First-principles data

[DFT-LDA] Ag4CuAl5 [P-6m2], [11-20]–[0001] shear strain: +1.12%: calculated band gap = 0.00 eV
[GGA-PBE] Ba2LaSbO6 [R-3]: calculated band gap = 3.85 eV
[GW (G0W0@LDA)] KI [Pm-3m], under biaxial strain of +2.4% in the (110) plane, other dimensions fixed: calculated band gap = 5.10 eV [experiment: unstrained KI (rocksalt, Fm-3m): band gap 6.2 eV]
[HSE06@PBE] Ga2AlN3 [Imm2], +2% [010] uniaxial strain, lateral dimensions fixed: calculated band gap = 3.58 eV [experiment: Ga2AlN3 (alloy, P63mc): band gap 4.09 eV (film, photoluminescence peak)]